Calculated properties

Task: estimate the optB86b-vdW result for CSe2 in P42/mnm (remark: doubtful).
Answer: hole mass (harmonic mean over directions) 0.975 m_e

Task: estimate the MACE-MPA-0 (machine-learned potential) result for TaAl2 in P6422.
Answer: volume 17 Å³/atom

Q: What does DFT-r2SCAN give for ZnSnBi2 in Pmmn ([001] axis strained uniaxially by +1%)?
A: The computed band gap is 0.0 eV.

Q: What does HISS give for ErTlS2 in R-3m?
A: The volume is 26 Å³/atom.
Measurements on ErTlS2 (R-3m) find a volume of 25.41 Å³/atom (diffraction).

Q: What does DFT-PBEsol give for Mg4CrSTe4 in I-4?
A: The largest spin moment on one atom is 3.468 μB, the density of states within about 0.2 eV of the Fermi level is 0.320 states/eV per atom and the spin polarisation near the Fermi level is 100 %.

Task: estimate the DFT-HSE06 result for PbNb6S16 in Amm2 (at 4 GPa).
Answer: computed band gap 0.0 eV

Task: estimate the DFT-PBEsol result for Nb2HfO6 in C2/c.
Answer: density of states within about 0.4 eV of the Fermi level 0.200 states/eV per atom

Task: estimate the DFT (LDA) result for HfTaGe in P4/nmm.
Answer: volume 17 Å³/atom

Q: What does BLYP give for Ba2Al2P2O in I4/mmm?
A: The energy of formation is -1.2 eV/atom.

Q: What does EV93 give for VS2H in R3m (remark: doubtful)?
A: The mean electron mass is 1.05 m_e.

Q: What does LDA (VWN) give for FeB in Pnma (AFM stacking of FM (010) layers)?
A: The computed band gap is 0.0 eV.
Measurements on FeB (Pnma) find a band gap of 0 eV (a metal, no gap).

Task: estimate the DFT (LDA) result for InAlPAs in Pmm2 ([001] axis strained uniaxially by +1.5%).
Answer: computed smallest direct gap 0.845 eV

Task: estimate the MACE-MPA-0 (machine-learned potential) result for Zn2SnTe3 in P-3m1.
Answer: energy of formation -0.2 eV/atom

Q: What does BEEF-vdW give for ZnNiO2 in R3m (parallel magnetic moments)?
A: The density of states within about 0.4 eV of the Fermi level is 0.492 states/eV per atom, the spin polarisation near the Fermi level is -88.82 % and the largest spin moment on one atom is 1.526 μB.

Q: What does HSE06+D3 give for α-CF4 (at p = 0.5 GPa)?
A: The computed band gap is 12.0 eV.

Task: estimate the DFT-HSE06 result for BaTa2Se2S4 in Cm (at p = 2 GPa).
Answer: lattice constant a 11.63 Å, lattice constant b 4.676 Å, lattice constant c 9.366 Å, density 5.427 g/cm³, mean distance to the nearest neighbour 2.407 Å and shortest distance from Ta to its first shell of neighbours 2.240 Å

Q: What does HSE06+D3 give for C4H6Cl10Ge4 in P-1 (-1% uniaxial strain along [010])?
A: The lattice constant a is 6.398 Å, the lattice constant b is 8.469 Å, the lattice constant c is 9.347 Å, the density is 2.356 g/cm³, the mean distance to the nearest neighbour is 1.669 Å and the shortest distance from C to its first shell of neighbours is 1.093 Å.

Q: What does evGW@r²SCAN give for Li2BaSiO4 in I-42m (+2% (100) biaxial strain)?
A: The computed smallest direct gap is 7.786 eV and the median energy of the optical transitions is 14.20 eV.

Q: What does DFT-PBEsol give for Ta2Pd3Au4 in C2/m?
A: The density of states within about 0.2 eV of the Fermi level is 0.417 states/eV per atom.

Task: estimate the DFT-PBEsol result for WTi4 in C2/m.
Answer: lowest optical phonon at the zone centre (negative if imaginary) 105.8 cm⁻¹

Q: What does vdW-DF-C09 give for Sr3MgFe2O9 in P-3m1 (-1.5% (0001) biaxial strain)?
A: The computed band gap is 0.5 eV.

Task: estimate the DFT-HSE06 result for TiPd2O6 in P-31m (fixed ZrPd2O6 cell).
Answer: elastic constant C33 211.2 GPa, elastic constant C44 99.76 GPa, Poisson's ratio (Hill average) 0.245, longitudinal speed of sound in a polycrystal 6.997 km/s, transverse speed of sound in a polycrystal 4.064 km/s and elastic Debye temperature 600.8 K

Task: estimate the DFT-HSE06 result for beta-cristobalite SiO2 in I-42d (+2.4% (100) biaxial strain).
Answer: mean electron mass 0.58 m_e
When SiO2 (amorphous) is measured, the electron mass is 0.5 m_e (film, tunnelling effective mass, thermally grown thin oxide, Fowler-Nordheim tunnelling).

Q: What does DFT-PBEsol give for MnCoCdSi in P4mm?
A: The lattice constant a is 2.745 Å, the lattice constant c is 6.864 Å, the density is 8.169 g/cm³, the mean distance to the nearest neighbour is 2.451 Å, the shortest distance from Co to its first shell of neighbours is 2.294 Å and the longest distance from Co to its first shell of neighbours is 2.294 Å.

Q: What does DFT-r2SCAN give for Hf4BP3 in Pm-3m?
A: The density of states within about 0.2 eV of the Fermi level is 0.321 states/eV per atom.

Q: What does DFT-r2SCAN give for Li3BiSe4 in I-42m?
A: The volume is 26 Å³/atom.

Q: What does MACE-MPA-0+D3(BJ) (machine-learned potential) give for CdGe2O5 in P-1?
A: The energy of formation is -1.7 eV/atom.

Task: estimate the MACE-MPA-0 (machine-learned potential) result for SrPtIn6 in P4/mmm.
Answer: energy of formation -0.4 eV/atom

Task: estimate the rev-vdW-DF2 result for Sr2SnI6 in R-3m (at p = 3 GPa).
Answer: volume 38 Å³/atom

Task: estimate the PET-MAD-S 1.6 (machine-learned potential) result for Rb2TlAuH6 in Fm-3m.
Answer: lowest optical phonon at the zone centre (negative if imaginary) 80.70 cm⁻¹

Task: estimate the BLYP result for Sr2Ag2PSb in P-6m2 (+4.5% (10-10) biaxial strain).
Answer: density of states within about 0.2 eV of the Fermi level 0.058 states/eV per atom

Task: estimate the DFT-r2SCAN result for BaAg4Se3 in Cmcm.
Answer: energy of formation -0.7 eV/atom